Simulation summary

With GGA-PBE, we obtain for Pb2BiNbO6 (P4/mmm) an average volume per atom of 15.6 Å³ per atom.
With MACE-MPA-0 (machine-learned potential), we obtain for Hf2GeSiO8 (Cmm2) a B_0 of 208 GPa.
With GGA-PBEsol, we obtain for Sr2ZrTiO6 (Pmm2) (remark: doubtful: it includes the strain energy of another functional's geometry) a ΔH_f of -3.40 eV/atom.
Calculations on hexagonal close-packed Pt (under biaxial strain of +4.5% in the (0001) plane, other dimensions fixed) with LAK yield a density of states N(E) averaged over approximately E_F ± 0.2 eV of 2.236 states/eV per atom, a mean magnitude of the group velocity on the Fermi surface of 3.122 10⁵ m/s, a strain-induced change in total energy of 86.02 meV atom⁻¹ and a mean in-plane stress σ_∥ (positive = tensile) of 16.35 GPa.
With rVV10, we obtain for H4 Pb1 Sn1 (P4/nmm) (remark: without LO-TO splitting) a highest optical phonon frequency at Γ of 1347 cm^-1.
With revTPSS, we obtain for Ba1 Mg1 O6 Ti2 (Pmm2) (remark: doubtful: it includes the strain energy of another functional's geometry) a ΔH_f of -2.89 eV/atom.
Calculations on CsSnCl2Br (P4/mmm) (+1% biaxial strain in the (001) plane) with HSE06@PBE yield a calculated direct band gap of 1.216 eV. In the lab, unstrained CsSnCl2Br (alloy, Pm-3m) shows a band gap of 2.42 eV (diffuse reflectance).
Calculations on Cu9 Ni1 Pt2 (P4/mmm) (biaxially strained by -3% in the (110) plane) with SevenNet-0 (machine-learned potential) yield an average volume per atom of 12.1 Å³ per atom.
Calculations on ilmenite-type ZnGeO3 (R-3) with LDA (VWN) (remark: doubtful: it includes the strain energy of another functional's geometry) yield a total energy with respect to the R3c structure of -54.11 meV atom⁻¹.
Calculations on Al1 N3 Nb1 W1 (P6̄2m) with GGA-PBE yield an average volume per atom of 10.9 Å³ per atom.
With GGA-PBEsol, we obtain for AlSb (F-43m) (remark: without LO-TO splitting) a highest optical phonon frequency at Γ of 310 cm^-1. In the lab, AlSb (F-43m) shows a highest zone-centre phonon of 319 cm⁻¹ (infrared reststrahlen reflectivity).
With WC, we obtain for Nb1 Si1 W1 (P6̄2m) (in the NbMnSi lattice) a density of states N(E) averaged over approximately E_F ± 0.2 eV of 0.369 states/eV per atom.
Calculations on Ni5Te8 (P-3m1) (on the lattice of Cr5Te8) with GGA-PBE yield an average nearest-neighbor distance of 2.597 Å and a mean distance between the Ni site and its first-shell neighbors of 2.710 Å.
Calculations on Co2 Mo1 Ru2 Ta1 (Imm2) with r2SCAN meta-GGA yield a density of states N(E) averaged over approximately E_F ± 0.2 eV of 0.971 states/eV per atom, a spin polarization ratio near the Fermi energy of -3.65 % and a maximum spin magnetic moment on a single atom of 1.550 μB.
With GGA-PBE, we obtain for Pb4 Pd1 (Ccce) (-0.5% [010] uniaxial strain) (remark: doubtful) a density of states N(E) averaged over approximately E_F ± 0.2 eV of 0.477 states/eV per atom.
With r2SCAN meta-GGA, we obtain for Cu1 Ni1 Ru1 (Fmm2) a calculated E_g of 0.00 eV.
With MACE-MPA-0 (machine-learned potential), we obtain for ordered Cd₀.₂₅Zn₀.₇₅O (Cm) a ΔH_f of -1.44 eV/atom.
With GGA-PBE, we obtain for cubic BaF₂ (under biaxial strain of -3% in the (110) plane, other dimensions fixed) (remark: without LO-TO splitting) a highest optical phonon frequency at Γ of 265 cm^-1. Experimentally, unstrained BaF2 (fluorite, Fm-3m) has a highest zone-centre phonon of 240.9 cm⁻¹ (single crystal, 300 K, Raman spectroscopy).
With GGA-PBE, we obtain for TaNbN2 (P-3m1) (+2.25% shear strain between [1-100] and [0001]) a density of states N(E) averaged over approximately E_F ± 0.2 eV of 0.204 states/eV per atom.
Calculations on ordered Sn₀.₁Ge₀.₁Si₀.₈ (R3m) (biaxially strained by -0.75% in the (0001) plane) with GGA-PBEsol yield a strain-induced change in total energy of 1.447 meV atom⁻¹ and a mean in-plane stress σ_∥ (positive = tensile) of -1.408 GPa.
With HSE06 hybrid DFT, we obtain for Si a calculated direct band gap of 3.347 eV. Measurements on it find a smallest direct gap of 3.4 eV (300 K).
Calculations on ordered In₀.₅Ga₀.₅Se (P6̄m2) with PBE+D3(BJ) yield a G_VRH of 15.83 GPa, a Hill Young's modulus E_H of 39.99 GPa, a C11 of 74.27 GPa, a C12 of 21.57 GPa and a C13 of 10.74 GPa.
Calculations on Ag3 Au1 (P6₃/mmc) with GGA-PBEsol yield a ΔH_f of -0.04 eV/atom.
With r2SCAN meta-GGA, we obtain for H3 Mn1 Rb1 (Pm3̄m) a ΔH_f of -0.14 eV/atom.
Calculations on Ge2 Mn1 (Fmmm) with GGA-PBEsol (remark: not the ground state) yield a density of states N(E) averaged over approximately E_F ± 0.4 eV of 0.733 states/eV per atom and a maximum spin magnetic moment on a single atom of 1.430 μB.
With SCAN, we obtain for Be2 Cd1 Ge2 (P4/nmm) a density of states N(E) averaged over approximately E_F ± 0.2 eV of 0.193 states/eV per atom.
Calculations on ZrO2 (P42/nmc) (+2% uniaxial strain along [100]) with GGA-PBEsol yield a wavenumber of the lowest-lying optical phonon at the Brillouin zone centre (negative if imaginary) of 52.99 cm^-1, a direction-averaged optical dielectric constant of 5.599 and an orientationally averaged refractive index in the long-wavelength limit of 2.366. Experimentally, ZrO2 (tetragonal, P42/nmc) has a refractive index of 2.05 (film, visible region, approximate). Experimentally, unstrained ZrO2 (tetragonal, P42/nmc) has an electronic permittivity of 4.9 (average over directions).
Calculations on C1 Ge1 S1 Zn1 (Pmm2) with GGA-PBEsol yield an a-axis length of 3.342 Å, a b-axis lattice constant of 3.563 Å, a unit-cell edge length c of 5.193 Å, a volumetric mass density of 4.889 g/cc and an average nearest-neighbor distance of 2.066 Å.
Calculations on W3MoSe8 (Pmm2) (+3% uniaxial strain along [010]) with GFN1-xTB (tight binding) yield an average volume per atom of 19.6 Å³ per atom.
Calculations on Mo1 N2 Zr1 (R3̄m) (biaxially strained by +1.5% in the (0001) plane) with r2SCAN meta-GGA yield a calculated E_g of 0.00 eV.
Calculations on C2 Si1 Zr1 (P3m1) (biaxially strained by -1.6% in the (0001) plane) with r2SCAN meta-GGA yield a calculated direct band gap of 1.163 eV.
With GGA-PBE, we obtain for Ir3 Mn1 Nd2 Si4 (P4̄m2) a ΔH_f of -0.93 eV/atom.